Calculations on CrVO4-type vanadium(III) orthophosphate (Cmcm, no. 63) with HSE06 (on a learned potential's structures, which DFT didn't relax again where its forces were small, with any size correction from that potential's own relaxations, and in HSE06's lattice) yield a hydrogen interstitial migration energy along the most favorable pathway (HSE06) of 0.131 eV. Calculations on BiSc3Te2(01-18) surface (R-3m, no. 166) with r²SCAN+rVV10 yield a surface energy of 0.83 J m⁻². With HSE06, we obtain for Li2TcF6 (P-31m, no. 162) a calculated direct band gap of 4.48 eV and a calculated band gap including spin-orbit coupling of 4.42 eV. Calculations on Ba5Nb2O9(O2) (C2/c, no. 15) with r2SCAN yield a volume of 16.2 Å3/atom. Calculations on the (011) surface of BaGd2ZnO5 (Pnma) with the study of adsorption in HSE06 (starting from r²SCAN's structures) yield an E_ads of OH (HSE06) of 0.54 eV. Calculations on tau-manganese aluminum with r2SCAN yield an rms electron velocity at the Fermi level of 5.04 10⁵ m/s, an ω_p,a of 3.30 eV, a b-axis plasma energy ħω_p of 3.30 eV and a plasma frequency ω_p along c of 5.44 eV. With r2SCAN, we obtain for the (001) surface of Ba3Cu2O6 (I4/mmm) a surface energy of 0.40 J m⁻². With r²SCAN+rVV10, we obtain for Mg2Al2Se4S (P3m1, no. 156) a bulk modulus B_0 of 41 GPa. With RPBE, we obtain for U2Ni21B6(111) surface (Fm-3m, no. 225) (non-spin-polarized) a work function of 4.48 eV. With band alignment (HSE06, as a correction to r²SCAN+rVV10), we obtain for PrMnO4(100) surface (I4_1/amd, no. 141) (remark: 4f levels left out) a HSE06 carrier barrier min(ΔE_c, ΔE_v) from Si of 0.03 eV, a VBO relative to Si (HSE06, lowest-energy facet, positive for a VBM below that of Si) of 2.04 eV and a HSE06 conduction-band discontinuity ΔE_C at the lowest-energy face with respect to silicon of 0.03 eV. Calculations on holmium dititanate (Ho2Ti2O7) (Fd-3m, no. 227) with r2SCAN (remark: without LO-TO splitting) yield a top zone-centre optical mode of 792 cm^-1. Calculations on BeGeN2 (C222, no. 21) with an optimally tuned hybrid (PBE-based) yield a tuned amount of Fock exchange in the short range of 25.7 % and a spread of the Wannier function used for tuning of 1.27 Å². With the study of adsorption in HSE06+D4 (starting from r²SCAN's structures), we obtain for BiMnVO5(100) surface (P-1, no. 2) an OH adsorption energy (HSE06+D4) of 0.49 eV. Experiment gives P4S5 (P21/m) a volume of 23.20 Å³/atom (diffraction). With r2SCAN, we obtain for P4S5 (P21) a volume of 26.1 Å3/atom. With r2SCAN, we obtain for wurtzite beryllium monosulfide a net magnetization of 0.00 μ_B/atom. With r²SCAN+rVV10, we obtain for Cu2HfSe3(40-1) surface (C2/m, no. 12) a surface energy of 0.46 J m⁻².